[HSE06] trigonal Cd2SeTe (P3m1, no. 156), biaxially strained by +1.6% in the (0001) plane, cell otherwise fixed: calculated energy band gap = 1.12 eV
[PET-OMat-S+D3(BJ) (machine-learned potential)] Cs2TiCl6 (Fm-3m), at 3 GPa: wavenumber of the lowest-lying optical phonon at the Brillouin zone centre (negative if imaginary) = 64.53 1/cm
[PBE+U] rhombohedral Cr6Ti2LiO13 (R-3, no. 148): magnetic moment = 0.86 μB per atom
[vdW-DF-C09] tetragonal PdBi2 (remark: without LO-TO splitting): ω_max(Γ) = 108 1/cm
[GFN1-xTB (tight binding)] monoclinic TaSi4C5 (Cm, no. 8): wavenumber of the lowest-lying optical phonon at the Brillouin zone centre (negative if imaginary) = 54.92 1/cm
[LDA] monoclinic MnVTa2 (P2/m, no. 10), biaxial ε∥ = -1%, (001) plane: average volume per atom = 14.2 Å^3/atom
[AM05] bcc Fe: average volume per atom = 10.8 Å^3/atom [measured: volume 11.84 Å³/atom (diffraction)]
[PBE] cuprite Cu2O: lattice parameter along the a axis = 4.309 Å, ρ = 5.942 g/cm^3, avg. NN distance rNN = 1.866 Å [measured: a = 4.27 Å (cuprite, 299 K), density 6 g/cm³ (cubic)]